Computed values

| crystal | symmetry | system | functional | result | experiment |
|---|---|---|---|---|---|
| CaLu2O4 | Fd-3m | temperature: 300 | self-consistent phonons (a learned potential corrected by PBEsol, on DFT's structure as the potential relaxed it when warm) | lowest static phonon frequency in the superlattice at 300 K (SCPH, PBEsol-corrected potential) 56 cm-1; static ω_min of the cell-doubling modes (SCPH, 300 K, PBEsol-corrected potential) 56 cm-1; static frequency of the lowest zone-center optical phonon at 300 K (SCPH, PBEsol-corrected potential) 70 cm-1; anharmonicity measure σ at 300 K including zero-point motion (SCPH, PBEsol-corrected potential) 0.23; volume per atom at 300 K (SCPH, PBEsol-corrected ML potential) 14.87 A^3/atom; vibrational free energy at 300 K (SCPH, PBEsol-corrected ML potential) 24.0 meV per atom | CaLu2O4 (Pnma): volume = 13.29 Å³/atom (diffraction) |
| TlSe-type TlInSe₂ | - | temperature: 300 | self-consistent phonons (a learned potential corrected by PBEsol, on DFT's structure as the potential relaxed it when warm) | lowest static phonon frequency in the superlattice at 300 K (SCPH, PBEsol-corrected potential) 15 cm-1; static ω_min of the cell-doubling modes (SCPH, 300 K, PBEsol-corrected potential) 15 cm-1; static frequency of the lowest zone-center optical phonon at 300 K (SCPH, PBEsol-corrected potential) 21 cm-1; static-limit frequency of the lowest optical phonon at Γ, if it is IR-active, at 300 K from SCPH with a PBEsol-corrected interatomic potential 21 cm-1; 300 K anharmonicity metric σ computed by SCPH with a machine-learned force field corrected to PBEsol 0.33; volume per atom at 300 K (SCPH, PBEsol-corrected ML potential) 27.81 A^3/atom | volume = 27.77 Å³/atom (diffraction) |
| LiLuO2 | I41/amd | temperature: 300 | self-consistent phonons (a learned potential corrected by PBEsol, on DFT's structure as the potential relaxed it when warm) | lowest static phonon frequency in the superlattice at 300 K (SCPH, PBEsol-corrected potential) 47 cm-1; static ω_min of the cell-doubling modes (SCPH, 300 K, PBEsol-corrected potential) 66 cm-1; static frequency of the lowest zone-center optical phonon at 300 K (SCPH, PBEsol-corrected potential) 119 cm-1; 300 K anharmonicity metric σ computed by SCPH with a machine-learned force field corrected to PBEsol 0.26; volume per atom at 300 K (SCPH, PBEsol-corrected ML potential) 11.82 A^3/atom; vibrational free energy at 300 K (SCPH, PBEsol-corrected ML potential) 23.4 meV per atom | - |
| Ti₂CuAl₅ | P4/mmm, no. 123 | temperature: 300 | self-consistent phonons (a learned potential corrected by PBEsol, on DFT's structure as the potential relaxed it when warm) | lowest static phonon frequency in the superlattice at 300 K (SCPH, PBEsol-corrected potential) 84 cm-1; static ω_min of the cell-doubling modes (SCPH, 300 K, PBEsol-corrected potential) 84 cm-1; static frequency of the lowest zone-center optical phonon at 300 K (SCPH, PBEsol-corrected potential) 138 cm-1; 300 K anharmonicity metric σ computed by SCPH with a machine-learned force field corrected to PBEsol 0.19; volume per atom at 300 K (SCPH, PBEsol-corrected ML potential) 15.02 A^3/atom; vibrational free energy at 300 K (SCPH, PBEsol-corrected ML potential) 14.0 meV per atom | - |
| Mg2SeS | R-3m | temperature: 300 | self-consistent phonons (a learned potential corrected by PBEsol, on DFT's structure as the potential relaxed it when warm) | lowest static phonon frequency in the superlattice at 300 K (SCPH, PBEsol-corrected potential) 74 cm-1; static ω_min of the cell-doubling modes (SCPH, 300 K, PBEsol-corrected potential) 74 cm-1; static frequency of the lowest zone-center optical phonon at 300 K (SCPH, PBEsol-corrected potential) 127 cm-1; static-limit frequency of the lowest optical phonon at Γ, if it is IR-active, at 300 K from SCPH with a PBEsol-corrected interatomic potential 127 cm-1; 300 K anharmonicity metric σ computed by SCPH with a machine-learned force field corrected to PBEsol 0.29; volume per atom at 300 K (SCPH, PBEsol-corrected ML potential) 19.11 A^3/atom | - |
| Cs₂CuAuS₂ | C2/m, no. 12 | temperature: 300 | self-consistent phonons (a learned potential corrected by PBEsol, on DFT's structure as the potential relaxed it when warm) | lowest static phonon frequency in the superlattice at 300 K (SCPH, PBEsol-corrected potential) -12 cm-1; static ω_min of the cell-doubling modes (SCPH, 300 K, PBEsol-corrected potential) -12 cm-1; static frequency of the lowest zone-center optical phonon at 300 K (SCPH, PBEsol-corrected potential) 31 cm-1; 300 K anharmonicity metric σ computed by SCPH with a machine-learned force field corrected to PBEsol 0.32 | - |